DFT results

Crystal  Space group  System  Method  Remark  Result  lab value
tetragonal HfTi<sub>3</sub>O<sub>8</sub>  P-4m2, no. 115  point defect Hf<sub>Ti</sub>[0] (site 2 of 2), simulation box of 48 atoms  PBE  -  mean radial displacement of the defect's first coordination shell (positive outward) 0.081 Å; maximum atomic displacement in the host lattice 0.104 Å  -
tetragonal SrZrO<sub>3</sub>  I4/mcm, no. 140  -  PBEsol  -  volume 13.7 A^3/atom  SrZrO3 (Pnma): volume 13.79 Å³/atom (diffraction)
orthorhombic PdS<sub>2</sub>  Pbca, no. 61  -  r2SCAN  -  D(E) averaged from about 0.4 eV below to about 0.4 eV above E<sub>F</sub> 0.127 states/eV per atom  -
PdSi  P213  (001) surface, 9.8 Å film  PBEsol  -  D(E) averaged from about 0.2 eV below to about 0.2 eV above E<sub>F</sub> 0.386 states/eV per atom  -
W5S6Se4  Cm  neutral S vacancy (site 5 of 6), 30-atom cell  r2SCAN  -  calculated widest DOS gap near the Fermi level E<sub>F</sub> 0.653 eV; calculated gap between the highest occupied and lowest unoccupied levels 0.653 eV  -
anti-NiAs-type NbN(10-10) surface  -  10.2 Å slab  PBE  doubtful: it includes the strain energy of another functional's geometry  surface energy per unit area 2.13 J/m^2  -
SrIn2P2  P63/mmc  neutral Li interstitial, 30-atom cell  PBE+D3(BJ)  -  calculated gap between the highest occupied and lowest unoccupied levels 0.000 eV  -
wurtzite BN(11-20) surface  -  7.6 Å slab  r2SCAN  -  E<sub>vac</sub> − E<sub>VBM</sub> 6.89 eV  -
tetragonal Ni<sub>3</sub>Fe  I4/mmm, no. 139  point defect Mn<sub>Fe</sub>, 1 of 8 replaced  PBE  -  energy of substitution -0.02 eV  -
hcp Gd  -  -  PBEsol  -  volume 31.3 A^3/atom  volume 33.10 Å³/atom (diffraction)
PtNiCu2  Cm  (010) surface, 7.9 Å film  PBEsol  -  mean nearest-neighbour distance 2.470 Å; distance between the top and bottom atomic planes of the slab 6.507 Å; smallest interatomic separation 2.408 Å  -
cubic MnCo<sub>2</sub>Ge(110) surface  Fm-3m, no. 225  6.0 Å slab  PBEsol  -  WF 4.74 eV  -